Computed values

[DFT (LDA)] Ti3Mo in P4/nmm, No. 129: volume = 15.6 Å³/atom
[DFT (r2SCAN)] CoPt8 in I4/mmm, No. 139: calculated band gap = 0.00 eV
[PET-MAD-S 1.6 (machine-learned potential)] LaCuS2 in R-3m, No. 166: volume = 29.6 Å³/atom; vs measured: LaCuS2 (P21/c): volume = 20.70 Å³/atom (diffraction)
[DFT (PBEsol)] Ag8CuNi in Cmmm: longitudinal sound speed in the polycrystalline material = 4.163 km/s, transverse sound velocity v_t of the polycrystalline aggregate = 1.952 km/s, elastic Debye temperature θ_D = 262.6 K
[DFT (PBEsol)] HfAu5 in P-62m, No. 189: ρλ perpendicular to the c-axis = 16.54 10⁻¹⁶ Ω m², ρ_0λ along c = 8.618 10⁻¹⁶ Ω m², VRH Poisson's ratio = 0.397, longitudinal sound speed in the polycrystalline material = 3.484 km/s, transverse sound velocity v_t of the polycrystalline aggregate = 1.441 km/s, elastic Debye temperature θ_D = 187.3 K
[PET-OMat-S (machine-learned potential)] Ga3BP4 in Amm2, No. 38: lowest optical phonon frequency at Γ (imaginary shown as negative) = 67.76 cm^-1
[r2SCAN+D3(BJ)-ATM] Cs2NaInH6 in Fm-3m, at 3 GPa (remark: without LO-TO splitting): highest-frequency Γ mode without LO–TO splitting = 1447 cm^-1
[DFT (r2SCAN)] rock-salt BaO in Fm-3m: average lattice thermal conductivity at room temperature = 3.658 W m⁻¹ K⁻¹, directionally averaged lattice thermal conductivity at room temperature without isotope scattering = 3.663 W m⁻¹ K⁻¹; vs measured: thermal conductivity = 3 W/(m K) (ceramic, 298 K)
[DFT (r2SCAN)] LaAlB2O6 in R-3, No. 148: total (electronic + ionic) dielectric constant = 15.0
[DFT (r2SCAN)] Cu4Si in I-42m, No. 121: lowest optical phonon frequency at Γ (imaginary shown as negative) = 51.02 cm^-1
[PET-OMAD-S (machine-learned potential)] BeHg4Se5 in I-4, +2% biaxial strain in the (001) plane (remark: without LO-TO splitting): highest-frequency Γ mode without LO–TO splitting = 435 cm^-1
[DFT (r2SCAN)] LuMgNO in P4/mmm, No. 123: volume = 11.9 Å³/atom
[DFT (r2SCAN)] ScSbS2 in P1: total (electronic + ionic) dielectric constant = 16.0
[hybrid DFT (HSE06)] MnFeB2 in Imm2, No. 44: calculated band gap = 0.00 eV
[MACE-MPA-0 (machine-learned potential)] Ba2LaTaO6 in R-3, No. 148, (10-10) biaxial strain, ε = +2.4%: strain energy per atom = 7.258 meV/atom, mean biaxial stress (tension positive) = 3.744 GPa
[Stillinger-Weber (force field)] Cd2Hg4STe5 in P3m1, No. 156, [1-100] axis strained uniaxially by +1.5%: strain energy per atom = 1.096 meV/atom, applied uniaxial stress (σ > 0 for tension) = 0.735 GPa